DFT results

We ran HSE06 on AlAs4In4P in Imm2, #44 (+3% uniaxial strain along [100]) and found that its lowest optical phonon frequency at Γ (imaginary shown as negative) is 49.01 cm⁻¹. We ran r2SCAN+rVV10 on GeIn4STe6 in P-3m1, #164 (remark: without LO-TO splitting) and found that its highest optical phonon frequency at Γ is 201 cm⁻¹. When AlInS3 in C2/m, #12 is calculated with rVV10 (remark: doubtful), the direction-averaged hole mass m_h (harmonic mean) is 1.581 m_e. When CuTa2V3 in R-3m, #166 is calculated with PET-OMat-S (machine-learned potential), the ΔE_f is 0.0 eV atom⁻¹. When Al2CdLaZn in I-4m2, #119 is calculated with PBEsol, the ρλ perpendicular to the c-axis is 19.38 10⁻¹⁶ Ω m², the c-axis resistivity–mean free path product is 18.18 10⁻¹⁶ Ω m², the polycrystalline Poisson's ratio ν (Hill average) is 0.241, the v_L (polycrystal) is 4.798 km/s, the v_t (polycrystal) is 2.802 km/s and the θ_D from the mean sound velocity is 335.4 K. When RbLuSe2 in R-3m is calculated with PBEsol, the K_0 is 41 GPa. When Mg2SeTe in I-42d, #122 (-0.75% biaxial strain in the (100) plane) is calculated with HSE06, the calculated band gap is 3.2 eV. When W2MnRu in Fm-3m is calculated with LDA (remark: doubtful), the ⟨v_F⟩ is 2.897 10⁵ m/s. When AgAsO4Zn in I-4, #82 (+1.5% biaxial strain in the (001) plane, other dimensions held) is calculated with PBEsol, the static dielectric constant κ is 9. We ran PBEsol on Al2La6NO in Fm-3m, #225 and found that its Voigt–Reuss–Hill shear modulus is 42.82 GPa, its polycrystalline Young's modulus (Hill) is 107.3 GPa, its elastic tensor component C11 is 141.7 GPa, its elastic tensor component C12 is 37.97 GPa, its elastic tensor component C44 is 37.68 GPa and its polycrystalline Poisson's ratio ν (Hill average) is 0.253. We ran PBEsol on InAl3As2P2 in P3m1 (remark: without LO-TO splitting) and found that its highest optical phonon frequency at Γ is 440 cm⁻¹. We ran r2SCANh on Al3PSb2 in I-4m2, #119 (+1% biaxial strain in the (110) plane) and found that its calculated direct band gap is 1.574 eV. When scandium(III) selenide in R-3c, #167 is calculated with HSE06, the calculated direct band gap is 2.169 eV. When Sc2Se3 (Fddd) is measured, the band gap is 2.13 eV. When GaInTe2 in P4/mmm, #123 (at 1.5 GPa) is calculated with AM05 (remark: doubtful), the DOS within ~0.2 eV of E_F is 0.442 states/eV per atom and the ⟨v_F⟩ is 8.045 10⁵ m/s. We ran HSE12s on marcasite-type ruthenium dinitride (+1.5% uniaxial strain along [001]) and found that its DOS within ~0.2 eV of E_F is 0.195 states/eV per atom, its energy relative to the unstrained structure is 2.426 meV per atom and its uniaxial stress (tension positive) is 5.938 GPa. When Hg3Se4Zn in I-42m, #121 is calculated with sX-LDA, the calculated band gap is 0.4 eV. When C3NbSiW in P3m1, #156 is calculated with LDA, the average volume per atom is 12 Å³/atom. We ran PBEsol on Ta5V2 in R-3m and found that its K_0 is 203 GPa. When SSn2Te3 in Cm, #8 is calculated with r2SCAN+D3(BJ), the density is 4.903 g cm⁻³, the mean nearest-neighbour (NN) spacing is 2.609 angstrom, the lattice parameter along the a axis is 13.72 angstrom, the cell parameter along the b axis is 6.845 angstrom, the c is 4.995 angstrom and the lattice angle β of the conventional cell is 109.6 deg. We ran r²SCAN on F6InNi in R-3, #148 (-1.5% uniaxial strain along [0001]) and found that its net magnetization is 0.4 μ_B/atom. When VPd2 in Immm is calculated with r2SCAN+rVV10+SOC, the average volume per atom is 14 Å³/atom. Experiment gives VPd2 (Immm) a volume of 14.18 Å³/atom (diffraction). We ran rigid-ion Morse (force field) on O4SnTi in I-4m2, #119 and found that its maximum zone-centre phonon frequency ω_max of the modelled cell is 886.9 cm⁻¹ and its mixing enthalpy with respect to I41/amd TiO2 and I41/amd SnO2 is 12.22 meV per atom. When AsSbSr in P3m1, #156 is calculated with HSEsol (remark: doubtful), the ⟨v_F⟩ is 5.674 10⁵ m/s. We ran PBEsol on Ca2IrLa2 in P4/mmm, #123 and found that its ρλ perpendicular to the c-axis is 24.57 10⁻¹⁶ Ω m², its polycrystalline Poisson's ratio ν (Hill average) is 0.296, its v_L (polycrystal) is 3.705 km/s, its v_t (polycrystal) is 1.993 km/s and its θ_D from the mean sound velocity is 201.5 K.